r²SCAN predicts that ZnBe3Se4 (P-43m) has a formation energy of -0.89 eV atom⁻¹.

r²SCAN gives Tl2Ti2O5 (C2/m) a formation energy of -2.47 eV atom⁻¹.

r²SCAN gives the (111) surface plane of Ta2IrB2 (P4/mbm) a γ_surf of 2.94 J m-2.

r²SCAN gives SrYNiH5 (P2_1/m) a mass density of 4.49 g/cm³, a signed distance to the hull of all other phases (positive above) of 20 meV/atom and an atomization energy per atom of 3.37 eV atom⁻¹.

strained cells' stresses (r²SCAN+rVV10) predicts that BaPdS2 (Cmcm) has an input longitudinal modulus for the AMSET calculation of 78 GPa.

r²SCAN predicts that CdZnSbAs (P21/c) has a MFP below which phonons contribute 50% of κ_lat at 300 K (r²SCAN, BTE) of 54.7 nm and a 4-phonon to total scattering rate ratio for heat-carrying modes (phonon BTE, r2SCAN, 300 K) of 16.9 %.

phonons at Γ and the response to a field (r²SCAN+rVV10) predicts that MgTe9 (C2) (temperature: 600, bands: hse06, carriers: holes, doping: 19) has an AMSET input static dielectric constant ε0 of 35.4 and a polar phonon effective energy ħω_eff of 12 meV.

r²SCAN, quasi-harmonic to first order gives MnSc2S4 (Fd-3m) a direction-averaged linear expansion coefficient αL(300 K) computed with the r2SCAN functional of 7.6 10⁻⁶/K, a mean linear CTE (300–1000 K, r2SCAN) of 8.3 10⁻⁶/K, a Grüneisen γ (300 K, r²SCAN) of 0.98 and an αV BT (300 K, r²SCAN) of 1.71 MPa/K.

r²SCAN+rVV10 predicts that K5(O2)Br3 (P4/mmm) has a magnetic moment per atom of 0.00 μ_B/atom.

HSE predicts that strontium metatantalate (P-31m) has a calculated smallest valence-to-conduction band separation at the same k-point of 6.06 eV and a calculated Eg^SOC of 6.01 eV. As measured, SrTa2O6 (Pnma) has a band gap of 4.4 eV (powder, diffuse-reflection absorption spectroscopy). As measured, SrTa2O6 (orthorhombic, Pnma) has a band gap of 4.4 eV.

r²SCAN predicts that LiPd3Ge2O6 (C2/m) has a spectral width of the transparent region above the lowest plasmon frequency of 0.00 eV, a width of the energy window where the principal components of Re ε differ in sign of 0.86 eV, a chroma of 3, a lightness L* of 61, an a* of 3 and a CIE b* of -1.

r²SCAN gives Ba3SiO (P6_3/m) a V/N of 30.9 Å³/atom.

r²SCAN predicts that yttrium lithium fluoride (P4/nbm) has a B0 of 89 GPa. When LiYF4 (I41/a) is measured, the bulk modulus is 81 GPa.

r²SCAN predicts that the (221) surface plane of Mo3B2 (P4/mbm) has a γ_surf of 3.07 J m-2.

HSE06 with spin-orbit coupling where it matters, averaged at 300 K gives Sr8Sb4SeS (I-4) (carriers: both) an avg. mh* at the HSE06 level of 0.44 m₀.

TASK predicts that MgBeSe2 (P-4m2) has a calculated Eg^dir − Eg (TASK) of 0.00 eV.

r²SCAN+rVV10 predicts that the (11-26) surface plane of lithium sulphide (P6_3/mmc) has a γ_surf of 0.12 J m-2.

Boltzmann equation in r²SCAN+U predicts that Mg2FeGaAl2O8 (P222_1) (remark: without scattering by spins) has a r2SCAN+U Boltzmann-transport phonon thermal conductivity anisotropy factor (highest/lowest direction) at T = 300 K of 1.19, a smallest principal value of the r2SCAN+U lattice thermal conductivity tensor at 300 K of 18.1 W m⁻¹ K⁻¹ and a directionally averaged κL at 300 K (BTE, r2SCAN+U) of 19.91 W m⁻¹ K⁻¹.

HSE06+D3 gives Bi2Te2Se (R-3m) a V/N of 30.5 Å³/atom.

HSE gives AgScS2 (R-3m) a calculated E_gap of 2.50 eV.

r²SCAN predicts that Si13As9 (P2/m) has a B0 of 22 GPa.

TASK gives Ca6La6ScGa6Al6Hf6SbO48 (P1) a calculated Eg^dir − Eg (TASK) of 0.03 eV.

r²SCAN gives Na2SnS2F2 (R-3m) an elastic shear modulus of 12 GPa and a Young's modulus of elasticity of 32 GPa.

isotropic Eliashberg theory in r²SCAN gives LiTb3Ir2 (P-3m1) an isotropic Eliashberg Tc of 0.0 K.